Calculated properties

crystal, symmetry, case, expt., theory, remark, result
Y₂Sc₂AlN₅, Cm, -, -, PET-OMat-S (machine-learned potential), -, formation energy -1.59 eV/atom
La₂CoTiO₆, P4/mmm, -, "La2CoTiO6 (P21/c): ordered moment = 2.88 μB (for Co, 1.5 K, neutron powder diffraction)", DFT-PBEsol, doubtful, largest spin moment on one atom 0.619 μB
MgLa₂S₄, Fd3̄m, -, -, DFT-PBEsol, -, lowest optical phonon at the zone centre (negative if imaginary) 23.42 cm⁻¹; mean electronic relative permittivity 5.511; long-wavelength refractive index (mean over directions) 2.348; birefringence (extraordinary less ordinary index) 0.000
aluminium tantalate, P4̄m2, -, -, DFT-PBE, doubtful, electron effective mass 0.79 m_e
In₃AlAs₃P, R3m, -, -, SCAN, doubtful: it includes the strain energy of another functional's geometry, formation energy -0.39 eV/atom
MoTe2, -, sheet, -, DFT-PBE, -, mean distance to the nearest neighbour 2.735 Å; height between the outermost atoms 3.619 Å; lattice constant a 3.553 Å; mean distance from the Te site to its 3 nearest neighbours 2.735 Å
B2 cobalt aluminide, -, P = 2.5 GPa, -, revTPSS, -, density of states within about 0.2 eV of the Fermi level 0.364 states/eV per atom
GeSi7, P-4m2, -, -, DFT-r2SCAN, -, elastic Debye temperature 599.1 K
cubic PTO, -, initial space group: Pm-3m, "PbTiO3 (P4mm): volume = 12.66 Å³/atom (90 K, diffraction)", MACE-MPA-0 (machine-learned potential), -, volume 12.6 Å³/atom
PZO, Amm2, -, -, HSE06@PBE, -, calculated band gap 3.67 eV
Li₇TaSe₆, R3, -, -, DFT (LDA), -, volume 18.7 Å³/atom
Au9InSnSb, P4mm, -, -, DFT-PBEsol, doubtful: it includes the strain energy of another functional's geometry, formation energy -0.03 eV/atom
MgHfTa₂O₈, P2, -, -, DFT-PBEsol, -, formation energy -3.08 eV/atom
TaMo₃N₄, P2/m, -, -, rSCAN, -, calculated band gap 0.00 eV
Al₄AsSb₃, I4̄2m, -2.4% isotropic strain within the (001) plane, -, PET-OMAD-S (machine-learned potential), -, volume 26.8 Å³/atom
Li₅MnO₄, Aea2, -, -, PBE+U, -, magnetic moment 0.40 μB/atom